First-principles data

* orthorhombic LaGe2 (010) surface (Cmmm): r²SCAN (remark: on (010), O next to La, H to Ge and La) barrier to splitting adsorbed H2O in r2SCAN 0.51 eV, transition-state energy for splitting H2O in r2SCAN -0.456 eV
* tetragonal La2SrTe4 (I-42d): r²SCAN formation energy -1.9 eV per atom
* monoclinic ordered MgSnAs1.5P0.5 (C2): HSE06 with spin-orbit coupling where it matters, at 300 K density-of-states mass of the holes in HSE06 0.49 mₑ
* hexagonal SnCuDy (0001) surface (P63mc): r²SCAN surface energy 1.5 J/m²
* cubic Pb15CaSe16 (Im-3m): r2SCAN+rVV10 calculated band gap 0.6 eV
* BiSc3S6 (P21/m): r2SCAN+D4 bulk modulus 78 GPa
* orthorhombic AlBa3Sb3 (Cmce): r2SCAN+rVV10 magnetic moment 0.0 μB per atom
* β-CrSr2O4: r2SCAN+U formation energy -2.8 eV per atom
* rhombohedral Er4Sb3Se (R-3m): r2SCAN+rVV10 formation energy -1.5 eV per atom
* K2NiF4-type CoLa2O4, neutral missing O atom (v_O), O-rich: r²SCAN formation energy 4.7 eV
* NaSbTe2 (R-3m): HSE calculated least direct gap 1.45 eV; vs experiment: NaSbTe2 (alloy, Fm-3m): band gap 0.47 eV
* trigonal CoNi8Tl7Na8F48 (P312): HSE magnetic moment 0.3 μB per atom
* LiLaSe2 (R-3m): HSE calculated band gap 2.5 eV
* orthorhombic Sn2Ca5As6 (Pbam): r2SCAN+rVV10 density 4.46 g/cm³, energy above competing phases -17 meV/atom, cohesive energy 3.85 eV/atom
* NaIr2O6 (P-31m): r²SCAN volume 13 Å³ per atom
* orthorhombic V3Zr2Si4 (130) surface (Pnma): r²SCAN work function 4.0 eV
* rhombohedral GaCdSbTe (R3m): r2SCAN+rVV10 flatness of the equilibrium shape 1, mean surface energy of the equilibrium shape 0.48 J/m²
* monoclinic BeZnSi2N4 (Pc): HSE calculated least direct gap 6.16 eV
* BaBi4O9 (P2/c): r²SCAN shear modulus 27 GPa, Young's modulus 74 GPa
* B2 ZnZr: r²SCAN volume 18 Å³ per atom; vs experiment: volume 18.56 Å³/atom (diffraction)
* triclinic Nb2Cu3O8 (P-1): HSE largest atomic moment 0.75 μB, magnetisation 0.00 T, lead of parallel spins over the best other order -4 meV per magnetic atom; vs experiment: ordered moment 0.69 μB (triclinic, polar helicoidal magnetic phase, powder, for Cu, 1.6 K)
* triclinic NbGa7Cu8O16 (P1): r²SCAN shear modulus 28 GPa, Young's modulus 75 GPa
* hexagonal HoHCl2 (P63/mmc): HSE (remark: 4f levels left out) calculated least direct gap 5.40 eV, calculated band gap with spin-orbit coupling 5.36 eV
* PdIn6Sn2 (Amm2), neutral In vacancy, In-rich: r²SCAN formation energy 0.2 eV
* tetragonal In3CuAs2Se2 (P-4m2), interstitial In (In_i): r2SCAN+rVV10, against HSE06's band edges defect's deepest level, from the nearer band edge 0.09 eV
* orthorhombic In2MgY3 (Cmmm): r2SCAN+rVV10 shear modulus 33 GPa, Young's modulus 84 GPa
* monoclinic ordered Sn0.5Ge0.5O2 (P21/c): r²SCAN electronic permittivity by r2SCAN 4.13
* monoclinic ordered BeGeAs0.5P1.5 (30-1) surface (C2): r2SCAN+rVV10 surface energy 1.3 J/m²
* monoclinic CdAgTlTe3 (31-1) surface (Cm): r2SCAN+rVV10 surface energy 0.4 J/m²
* cubic Lu2O3: r²SCAN shear modulus 75 GPa, Young's modulus 195 GPa; vs experiment: shear modulus 69.31 GPa (Mn2O3 type, polycrystal, 293 K, 96% dense, resonance), Young's modulus 204 GPa (powder, sonic resonance)
* orthorhombic Al4NiBa (Pmma): r²SCAN density 4.05 g/cm³, energy above competing phases 24 meV/atom, cohesive energy 3.92 eV/atom, states at Fermi level 0.30 per eV per atom
* Zr15SbO32 (P1): PBE0 formation energy -3.4 eV per atom